Compound, Space group, System, Theory, Remark, Computed electronic band gap [eV], measured
AlSb, F-43m, "(110) surface, 8.7 Å film", HSE06@PBE, -, 1.38, bulk AlSb (F-43m): band gap 1.6 eV (300 K)
RbNaS3, No. 36, -, HSE06@PBE, -, 2.32, -
ordered Si0.5Ge0.5O2, No. 4, "(100) surface, 8.8 Å film", GGA-PBE, -, 1.38, -
wolframite-type MnMoO4, No. 13, -, GGA-PBE, not the ground state, 0.22, -
quartz (SiO2), No. 152, "(0001) surface, 9.2 Å film", HSE06@PBE, -, 5.50, "bulk SiO2 (quartz, P3121): band gap 9.0 eV (approximate)"
TiMoRe2, No. 225, "(110) surface, 11.0 Å film", r²SCAN+SOC, -, 0.00, -
CuGaAsBr, No. 160, "(11-20) surface, 8.1 Å film", GLLB-SC, -, 2.64, -
NaCl-type LaP, -, "(001) surface, 15.1 Å film", WC, -, 0.00, -
vacancy-ordered double perovskite Cs2PtBr6, No. 225, "(110) surface, 3.8 Å film", PBE0@PBE, -, 3.70, bulk Cs2PtBr6 (Fm-3m): optical gap 1.88 eV (powder)
GeTiO4, No. 113, "(100) surface, 4.6 Å film", DFT-LDA, -, 2.96, -
AlTaN2O, No. 9, -, vdW-DF-cx, -, 2.96, -
monoclinic Li2ZrO3, C2/c, "(010) surface, 4.5 Å film", HSE06@PBE, -, 3.64, "bulk Li2ZrO3 (C2/c): smallest direct gap 5.5 eV (powder, UV-vis diffuse reflectance)"